First-principles data

[PBEsol] orthorhombic SnSrO3 (space group Imma): atomic volume = 13.3 Å³/atom; vs observed: SnSrO3 (Pnma): volume = 13.13 Å³/atom (diffraction)
[PBEsol] InGa2AlSb4 (space group Pmm2): atomic volume = 30.2 Å³/atom
[PBE] rhombohedral WHfC2 (space group R-3m): atomic volume = 11.3 Å³/atom
[r2SCAN] monoclinic Y2GeHfO7 (space group Cm): atomic volume = 15.1 Å³/atom
[GFN1-xTB (tight binding)] monoclinic Al2PAs (space group Cm): atomic volume = 21.4 Å³/atom
[CHGNet 0.3.0 (machine-learned potential)] BaCoSO (space group Cmcm): atomic volume = 20.2 Å³/atom
[PET-OMat-S (machine-learned potential)] rutile-type VF2: atomic volume = 13.2 Å³/atom; vs observed: volume = 12.44 Å³/atom (diffraction)
[CHGNet 0.3.0 (machine-learned potential)] TiMoCN (space group P3m1), +1% uniaxial strain along [1-100]: atomic volume = 10.3 Å³/atom
[r2SCAN+D3(BJ)] trigonal Al2In2N3Sb (space group P3m1), at p = 0.5 GPa: atomic volume = 16.3 Å³/atom
[MACE-MPA-0 (machine-learned potential)] hexagonal NaO (space group P-62m): atomic volume = 13.3 Å³/atom; vs observed: volume = 12.40 Å³/atom (diffraction)
[PBE+D3(BJ)] trigonal Mo2W2S7Se (space group P3m1), (0001)-plane biaxial strain: -1%: atomic volume = 17.3 Å³/atom
[PET-MAD-S 1.6 (machine-learned potential)] cubic SnPdCuAg (space group F-43m): atomic volume = 16.3 Å³/atom
[LDA+SOC] rhombohedral SnTe: atomic volume = 30.5 Å³/atom; vs observed: SnTe (Fm-3m): volume = 31.11 Å³/atom (diffraction)
[PET-OMAD-S (machine-learned potential)] monoclinic NiAs2 (space group C2/c), uniaxial [001] strain of +2%: atomic volume = 17.2 Å³/atom; vs observed: unstrained NiAs2 (Pnnm): volume = 16.29 Å³/atom (diffraction)
[PET-OMat-S (machine-learned potential)] trigonal NiCo7Fe2 (space group P3m1): atomic volume = 10.8 Å³/atom
[PBEsol] orthorhombic ZnCdGeO4 (space group Imma): atomic volume = 11.6 Å³/atom
[PBE+D3(BJ)] InGa2Al2As5 (space group I-4m2): atomic volume = 23.9 Å³/atom
[r2SCAN+D3(BJ)] trigonal Ga2TeSe (space group P3m1), at p = 2 GPa: atomic volume = 25.8 Å³/atom
[r2SCAN] hexagonal Ge3Si (space group P-6m2), uniaxial [0001] strain of -1%: atomic volume = 21.9 Å³/atom
[PET-OMAD-S (machine-learned potential)] monoclinic GaInSc4N6 (space group Pm): atomic volume = 11.1 Å³/atom
[r2SCAN] Pb2GeGa5 (space group P3m1): atomic volume = 25.1 Å³/atom
[SevenNet-0 (machine-learned potential)] hexagonal LaCa7 (space group P-6m2), (0001)-plane biaxial strain: -3%: atomic volume = 40.0 Å³/atom
[PBEsol] HfPdSi4 (space group F222), at 20 GPa: atomic volume = 13.4 Å³/atom
[PBE] tetragonal Ga3AsSb2 (space group I-4m2), uniaxial [001] strain of +2.4%: atomic volume = 28.2 Å³/atom
[PBEsol] tetragonal AlGa2PAs2 (space group I-4m2), uniaxial [100] strain of +1.5%: atomic volume = 22.0 Å³/atom
[MACE-MPA-0 (machine-learned potential)] KLiTa2O6 (space group R32): atomic volume = 12.4 Å³/atom
[PET-MAD-S 1.6 (machine-learned potential)] cubic Ge5SiN8 (space group F-43m), uniaxial [001] strain of +1%: atomic volume = 9.6 Å³/atom
[PBEsol] KLaSn2O6 (space group P4/mmm), started as P4/mmm: atomic volume = 13.4 Å³/atom
[PBEsol+D3] tetragonal In2PAs (space group P-4m2): atomic volume = 26.8 Å³/atom
[Stillinger-Weber (force field)] rhombohedral ZnHgS2 (space group R3m), (0001)-plane biaxial strain: +2%: atomic volume = 22.8 Å³/atom
[PBEsol] trigonal AlIn2Cu3O6 (space group P-3m1), (10-10)-plane biaxial strain: +1%: atomic volume = 12.5 Å³/atom
[CHGNet 0.3.0 (machine-learned potential)] CsCl-type RuSc: atomic volume = 16.6 Å³/atom; vs observed: volume = 16.43 Å³/atom (diffraction)